Calculated properties

When tetragonal CuMgPd2 (No. 123) is calculated with PET-OMat-S (machine-learned potential), the elastic tensor component C44 is 80.33 GPa, the ν (Hill average) is 0.355, the longitudinal wave speed cL in a polycrystal is 4.459 km/s, the transverse elastic wave velocity in the polycrystal is 2.114 km/s and the elastic Debye temperature θD is 289.6 K. When chalcopyrite CuInTe2 is calculated with DFT (PBEsol), the formation energy from the elements is -0.22 eV/atom. As measured, it has a formation enthalpy of -107.1 kJ/mol. When orthorhombic CoGe3Li3Ni5 (No. 44) is calculated with DFT (PBEsol), the longitudinal wave speed cL in a polycrystal is 5.259 km/s, the transverse elastic wave velocity in the polycrystal is 2.311 km/s and the elastic Debye temperature θD is 350.4 K. When orthorhombic AlGa2InSb4 (No. 38) (ε_biax = -3% in the (100) plane, all other strains zero) is calculated with DFT (LDA), the calculated band gap is 0.19 eV. We ran DFT (r2SCAN) on orthorhombic Br4Cs3Fr (No. 65) and found that its average volume per atom is 49.8 A^3/atom. When Ga4P3As (P3m1) is calculated with SCAN+rVV10, the average volume per atom is 20.7 A^3/atom. When orthorhombic AuCuLa2 (No. 38) is calculated with DFT (r2SCAN), the average volume per atom is 26.6 A^3/atom. When rhombohedral BiFeO3 (+1% equibiaxial strain in (10-10)) is calculated with MS-B86bl, the largest local spin magnetic moment μ_spin is 3.910 μB. Experiment gives unstrained BiFeO3 (rhombohedrally distorted perovskite, R3c) an ordered moment of 4.11 μB (single crystal, for Fe). When orthorhombic LaSn (No. 63) is calculated with SG4 (remark: without LO-TO splitting), the top zone-centre optical mode is 149 1/cm. When rhombohedral BrCl2K (No. 166) is calculated with LDA (VWN), the directionally averaged hole effective mass (harmonic mean) is 1.616 m_e. When monoclinic Br2FHRb4 (No. 10) is calculated with hybrid DFT (HSE06) (remark: doubtful), the directionally averaged hole effective mass (harmonic mean) is 3.127 m_e. When hexagonal AlHf2 (No. 194) is calculated with DFT (PBEsol), the lowest q = 0 optical phonon frequency ν_opt (minus sign if imaginary) is 79.40 1/cm, the phonon-limited in-plane resistivity ρab at 300 K is 44.99 μΩ-cm, the 300 K lattice-scattering resistivity along c is 34.87 μΩ-cm, the electron-phonon coupling parameter is 0.544 and the 300 K electron mean free path is 3.142 nm.